Computed values

| crystal | symmetry | system | lab value | method | remark | result |
|---|---|---|---|---|---|---|
| BaAgInGa2 | Imm2 | - | - | DFT (LDA) | - | V/N 23.0 Å^3/atom |
| Rb4Li2BiSb | Amm2 | -1.5% uniaxial strain along [001] | - | GW (G₀W₀@r2SCAN) | - | theoretical minimum vertical band gap 1.551 eV |
| Ta5Ge | P2/m | - | - | DFT-PBEsol | - | V/N 17.1 Å^3/atom |
| Al2AsBi | C222 | on the lattice of Al2AsSb | - | DFT-PBEsol | - | theoretical minimum vertical band gap 0.695 eV |
| Ir2Hf2Ca | I4/mmm | constrained to the CaNb2Ir2 lattice | - | DFT (r2SCAN) | - | phonon contribution to the basal-plane electrical resistivity at room temperature 40.15 uOhm cm; phonon-limited resistivity along the c axis at room temperature 24.14 uOhm cm; electron-phonon interaction constant lambda 0.440; 300 K electron mean free path 5.148 nm |
| CsAuMgTe2 | Cmme | -3% biaxial strain in the (010) plane | - | DFT (r2SCAN) | without LO-TO splitting | top zone-centre optical mode 295 1/cm |
| FeLiBr4 | I-4 | - | - | PBEsol+SOC | - | maximum local spin moment 3.668 μ_B; largest single-atom μ_orb (magnitude) 0.067 μ_B |
| InB4PSb2As2 | P1 | - | - | optB86b-vdW | - | directionally averaged hole effective mass (harmonic mean) 0.243 m_e |
| GaRh2BaAs | I4mm | - | - | hybrid DFT (HSE06) | - | V/N 21.1 Å^3/atom |
| Cd4Te3Se | P-43m | - | - | bond-order (force field) | - | mixing energy relative to CdTe and CdSe in the F-43m structure 9.449 meV/atom |
| HgCdZn2S3Se | Amm2 | +0.75% biaxial strain parallel to (100) | - | hybrid DFT (HSE06) | - | theoretical E_gap 1.49 eV |
| GeSiS4 | I-4 | - | - | PBEsol on HSE06 bands+SOC | - | electron mobility (directional average, 300 K) 24.73 cm2/V·s; basal-plane component of the electron mobility tensor at room temperature 18.77 cm2/V·s; μ_e,∥c (300 K) 36.64 cm2/V·s; directionally averaged hole mobility at room temperature 12.11 cm2/V·s; hole mobility in the ab plane at room temperature 12.47 cm2/V·s; μ_h (∥ c, 300 K) 11.38 cm2/V·s |
| ZnCdMgO3 | P3m1 | uniaxial strain ∥ [1-100]: +0.75% | - | DFT-PBEsol | - | V/N 13.2 Å^3/atom |
| Bi2Ga2Fr2O | C2/m | - | - | DFT-PBEsol | - | V/N 32.2 Å^3/atom |
| PtMo3Nb2Ta2 | Pmmm | - | - | hybrid DFT (HSE06) | - | theoretical E_gap 0.00 eV |
| Y2MgGeN4 | I-42m | - | - | evGW@r2SCAN | - | theoretical E_gap 2.23 eV |
| YCsSe2 | P-3m1 | - | - | WC | - | electron effective mass 0.50 m_e |
| Sr2SSe | P4/mmm | -1.5% biaxial strain parallel to (110) | - | RS-DDH | - | theoretical minimum vertical band gap 3.546 eV |
| CuSiSO2 | Pmc21 | - | - | rVV10 | without LO-TO splitting | top zone-centre optical mode 898 1/cm |
| Sn2CaSrO6 | Amm2 | - | - | mBJ | - | theoretical E_gap 4.38 eV |
| NbOCl2Br | C2/m | at 8 GPa | - | r2SCAN+D3(BJ) | - | lowest zone-center optical phonon frequency (negative if imaginary) 22.23 1/cm |
| MgCaSi | P63mc | - | MgCaSi (Pnma): band gap 0.26 eV (photoemission) | DFT-PBEsol | - | theoretical E_gap 0.00 eV |
| ZnBeS2 | Pmc21 | - | - | DFT (r2SCAN) | - | crystallographic density D_x 3.406 g/cm3; mean distance to the closest neighbouring atom 2.168 Å; a-axis length 3.600 Å; b lattice parameter 6.298 Å; c-axis length 5.957 Å; S-site bond length averaged over the 4 nearest neighbours 2.225 Å |
| AlGa5N4Sb2 | P3m1 | - | - | DFT (r2SCAN) | - | E_f -0.36 eV atom⁻¹ |
| TiNbRu4Rh2Al4 | C2/m | - | - | MS-PBEl | - | V/N 14.0 Å^3/atom |
| Cd6TeS4Se | Cm | - | - | PET-OMAD-S+D3(BJ) (machine-learned potential) | - | E_f -0.56 eV atom⁻¹ |
| Hg3CaF8 | Pm-3m | - | - | DFT (r2SCAN) | - | E_f -2.27 eV atom⁻¹ |
| ZrRb2F4Cl2 | C2/m | constrained to the Rb2TiF4Cl2 lattice | - | DFT (r2SCAN) | - | mean distance to the closest neighbouring atom 2.300 Å; Zr-site bond length averaged over the 4 nearest neighbours 1.994 Å |
| Ga3InTe2S2 | P3m1 | - | - | DFT (r2SCAN) | - | theoretical minimum vertical band gap 0.286 eV |
| SnCaP2O8 | C2/m | - | - | PBEsol+D3(BJ) | doubtful: it includes the strain energy of another functional's geometry | E_f -2.41 eV atom⁻¹ |
| GaRh2Hf | I4/mmm | - | - | DFT (r2SCAN) | - | phonon contribution to the basal-plane electrical resistivity at room temperature 63.29 uOhm cm; phonon-limited resistivity along the c axis at room temperature 6.162 uOhm cm; electron-phonon interaction constant lambda 0.273; 300 K electron mean free path 13.34 nm |
| MgPb2Se2Te | Immm | - | - | DFT-PBEsol | without LO-TO splitting | top zone-centre optical mode 180 1/cm |